When orthorhombic magnesium silicon nitride [#33] is calculated with AMSET without the carriers' screening of phonons (r²SCAN's bands fitted to HSE06's, with spin-orbit coupling), the ratio of POP to total scattering rate for holes in the pristine crystal at T = 600 K is 79 %, the AMSET peak σS² along the most favorable axis divided by σS² along the least favorable axis at equal p-type doping and 600 K is 3.8, the p-type PF_max (AMSET, best axis, 600 K) is 11.5 μW/(cm K²), the p-type conductivity at p = 10¹⁹ cm⁻³ and 600 K (AMSET) is 6 S/cm and the hole mobility at p = 10¹⁹ cm⁻³ and 600 K (AMSET) is 4 cm2/V·s.
We ran r²SCAN on VF3 [R-3c] and found that its net magnetization is 0.5 μB/atom.
We ran r²SCAN+rVV10 on the rhombohedral Sb₂TeS₂ (0001) surface [#166] and found that its IP is 6.0 eV.
We ran r²SCAN+rVV10 on the monoclinic Sn₂Be₂AsP₃ (110) surface [#5] (remark: may be polar) and found that its specific surface energy is 1.2 J m-2.
We ran HSE on margarosanite (PbCa₂Si₃O₉) and found that its calculated E_gap is 5.8 eV.
When monoclinic Cd₂MgTe₃ [#9] is calculated with strained cells' levels (r²SCAN, without spin-orbit coupling), the hole deformation potential is 1.6 eV.
When rutile tin dioxide is calculated with QSGW with the vertex, the vertex-corrected QSGW band gap is 4.17 eV and the vertex-corrected QSGW direct band gap is 4.17 eV. Experiment gives SnO2 (P42/mnm) a band gap of 3.5 eV (approximate) and a band gap of 3.62 eV (300 K).
When rhombohedral Cd₁₇Ba₂ [#166] is calculated with r²SCAN, the density is 7.91 g/cm^3, the energy above the convex hull of competing phases is 13 meV per atom, the energy of cohesion is 1.39 eV/atom and the density of states at the Fermi level is 0.38 per eV per atom.
When the (110) surface of Y5ZnTe4 [I4/m] is calculated with r²SCAN, the WF is 3.2 eV.
When C54 TiSi2 [Fddd] is calculated with r²SCAN, the width of the hyperbolic energy window is 0.00 eV, the C*ab is 4, the CIE L* is 75, the CIELAB a* is -1, the b* value is 3 and the minimum principal-axis plasma energy ħω_p,min is 5.07 eV.
When orthorhombic Ti₂Ca₃O₇ [#36] is calculated with HSE, the calculated lowest direct bandgap is 4.10 eV. In the lab, it shows a band gap of 3.94 eV (single crystal, 300 K, optical absorption).
We ran r²SCAN with the coupling to phonons on monoclinic In₄HgTe₃ [#13] and found that its Sommerfeld constant γ from r2SCAN is 10.34 mJ/(mol K²).
We ran r²SCAN on monoclinic GeSiS₃ [#14] and found that its volume per atom is 25 A^3/atom.
When trigonal SnBiSbO₆ [#149] is calculated with r²SCAN (remark: with spin-orbit coupling), the energy above the convex hull of competing phases is 38 meV per atom.
When tetragonal TiLaNaO₄ [#129] is calculated with r²SCAN, the formation energy is -3.2 eV/atom.
We ran r²SCAN on ThCr2Si2-type Co₂BaAs₂ and found that its density is 6.81 g/cm^3, its energy above the convex hull of competing phases is -16 meV per atom, its energy of cohesion is 4.08 eV/atom and its density of states at the Fermi level is 0.59 per eV per atom.
When Ga4Se3 [Pnnm] is calculated with r²SCAN+rVV10, the volume per atom is 23 A^3/atom.
We ran r²SCAN on tetragonal Ga₄ZnCu [#140] and found that its density is 7.06 g/cm^3, its energy above the convex hull of competing phases is 40 meV per atom, its energy of cohesion is 2.80 eV/atom and its density of states at the Fermi level is 0.24 per eV per atom.
We ran r²SCAN on the orthorhombic HfY₃N₄ (201) surface [#65] and found that its WF is 1.7 eV.
We ran r²SCAN on orthorhombic TiPb₃O₅ [#59] and found that its K0 is 41 GPa.
When Mg2SeS [P-4m2] is calculated with G0W0 with spin-orbit coupling, the calculated E_gap is 4.8 eV.
When the (110) surface of In2GeSe [I-42d] is calculated with r²SCAN, the specific surface energy is 0.5 J m-2.
We ran HSE on SrLaCuS3 [Pnma] and found that its calculated lowest direct bandgap is 2.03 eV, its density is 4.77 g/cm^3 and its energy above the convex hull of competing phases is -19 meV per atom. In the lab, SrLaCuS3 (alloy, Pnma) shows a band gap of 1.86 eV (diffuse reflectance).
When VSbO5 [Cc] is calculated with r²SCANh, the total (electronic + ionic) dielectric constant is 14.
We ran DD-RSH-CAM with spin-orbit coupling on Sr3Al3N5 [P-1] and found that its calculated DD-RSH-CAM direct–fundamental gap difference Eg,dir − Eg is 0.20 eV.
We ran r²SCAN on tetragonal Ga₇PdBa₂ [#115] and found that its formation energy is -0.5 eV/atom.
We ran r²SCAN on the (01-15) surface of Ba3Nb2O8 [R-3] and found that its IP is 6.4 eV.
We ran r²SCAN+rVV10 on hexagonal AlInSeS₂ [#169] and found that its net magnetization is 0.0 μB/atom.
When orthorhombic HgBaS₂ [#26] (temperature: 50) is calculated with r²SCAN, the phonon thermal conductivity along the c axis at 50 K from r2SCAN Boltzmann transport calculations is 7.29 W/m·K.
When monoclinic Sn₂P₂O₁₂S [#9] is calculated with r²SCANh, the formation energy is -2.0 eV/atom.
We ran r²SCAN on orthorhombic ZnTi₂N [#63] and found that its width of the hyperbolic energy window is 0.00 eV, its C*ab is 3, its CIE L* is 78, its CIELAB a* is -2, its b* value is 3 and its minimum principal-axis plasma energy ħω_p,min is 2.47 eV.
When monoclinic CaV₂P₂O₈F₂ [#5] is calculated with r²SCAN+U, the K0 is 92 GPa.